monoclinic Ge1 O6 Si2 [C2, no. 5], ε = +2% along [001], all other strain components zero / PET-OMAD-S (machine-learned potential) / energy relative to the unstrained cell 1.551 meV/atom / uniaxial stress, positive in tension 1.855 GPa
monoclinic Mo1 S2 Se2 W1 [Cm, no. 8], +1.6% axial strain in the [010] direction / PBE+D3(BJ) / lowest optical phonon at the zone centre (negative if imaginary) 114.8 cm⁻¹ / mean electronic relative permittivity 13.28 / long-wavelength refractive index (mean over directions) 3.644
tetragonal Cs2 Ge1 I6 Sn1 [P4/m, no. 83], -1% axial strain in the [100] direction / DFT (PBEsol) / theoretical band gap 0.15 eV [measured: Cs2 Ge1 I6 Sn1 (alloy, R3m): band gap = 1.5 eV (film, optical absorption)]
rhombohedral Br1 Cl2 I1 Sr2 [R3m, no. 160], (0001) in-plane biaxial strain of +3.6% / DFT (PBEsol) / volume 33.9 Å³ per atom
kalsilite KAlSiO₄ [P31c, no. 159] / DFT (PBEsol) / lowest optical phonon at the zone centre (negative if imaginary) -25.81 cm⁻¹ / mean electronic relative permittivity 2.481 / long-wavelength refractive index (mean over directions) 1.575 / birefringence (extraordinary less ordinary index) -0.004 [measured: KAlSiO4 (kaliophilite): refractive index = 1.532 (at 589 nm), size of the birefringence = 0.005 (single crystal, at 589 nm)]
monoclinic Pt1 S4 Sn1 [P2/m, no. 10], (001) in-plane biaxial strain of +1% / GW (G₀W₀@PBE) / theoretical band gap 1.58 eV
TaNbP2 [Imm2] / PET-MAD-S 1.6 (machine-learned potential) / volume 15.9 Å³ per atom
trigonal C3 Nb1 Ta1 V1 [P3m1, no. 156] / DFT (PBEsol) / lattice constant a 3.086 Å / lattice constant c 7.476 Å / density 9.720 g/cm³ / mean distance to the nearest neighbour 2.156 Å
orthorhombic Ca1 O5 V2 [Pmmn, no. 59] / PBE+U / net magnetic moment 0.00 μB per atom
orthorhombic Hf1 N6 Ta3 W2 [Pmm2, no. 25] / MACE-MPA-0 (machine-learned potential) (remark: without LO-TO splitting) / highest zone-center phonon frequency 527 cm⁻¹
hexagonal Bi1 Ti3 [P6₃/mmc, no. 194], (0001) in-plane biaxial strain of +2% / DFT (PBE) / strain normal to the (0001) plane -1.682 %
Pd4Au3Ag2In3 [P-3m1] / PET-OMat-S (machine-learned potential) / formation energy -0.30 eV per atom
rhombohedral C2 Ge1 Sn2 [R3m, no. 160] / rev-vdW-DF2 / theoretical band gap 0.00 eV
tetragonal C2 Ga1 Mn6 Pb1 [P4/mmm, no. 123] / revPBE / density of states within about 0.2 eV of the Fermi level 0.755 states/eV per atom / spin polarisation near the Fermi level -39.44 % / largest spin moment on one atom 2.406 μB
rhombohedral In1 N2 Sc1 [R3̄m, no. 166] / DFT-LDA / theoretical smallest direct gap 2.748 eV
cubic In1 N4 Sc3 [P4̄3m, no. 215], (111) in-plane biaxial strain of +1% / rev-vdW-DF2 / mean electron effective mass 0.32 electron masses
tetragonal Cu3 Mg1 O4 [P4mm, no. 99] / rev-vdW-DF2 / density 4.700 g/cm³ / mean distance to the nearest neighbour 1.952 Å / lattice constant a 3.860 Å / lattice constant c 6.614 Å / mean distance from the Cu site to its 4 nearest neighbours 1.951 Å
orthorhombic Cs1 S1 Se1 Ti1 [Pmm2, no. 25] / PET-OMat-S (machine-learned potential) (remark: without LO-TO splitting) / highest zone-center phonon frequency 309 cm⁻¹
In4P2AsSb [P-4m2], -1.5% biaxial strain in the (001) plane / PBE+D3(BJ) / lowest optical phonon at the zone centre (negative if imaginary) 46.22 cm⁻¹
cubic Se2 Sn1 Sr1 [Fd3̄m, no. 227] / DFT (PBE) / volume 30.0 Å³ per atom
antifluorite sodium selenide [Fm3̄m, no. 225], (110) in-plane biaxial strain of +2% / PBEsol+SOC / theoretical band gap 1.79 eV
monoclinic Co1 Cr1 Ge2 [P2₁, no. 4], -2% axial strain in the [001] direction / vdW-DF2 / density of states within about 0.2 eV of the Fermi level 0.716 states/eV per atom / spin polarisation near the Fermi level -7.75 % / largest spin moment on one atom 0.984 μB
HfMoTiN3 [Imm2] / SevenNet-0 (machine-learned potential) (remark: without LO-TO splitting) / highest zone-center phonon frequency 473 cm⁻¹
tetragonal zircon BVO [I4₁/amd, no. 141] / DFT (PBE) / volume 14.8 Å³ per atom [measured: volume = 14.63 Å³/atom (diffraction)]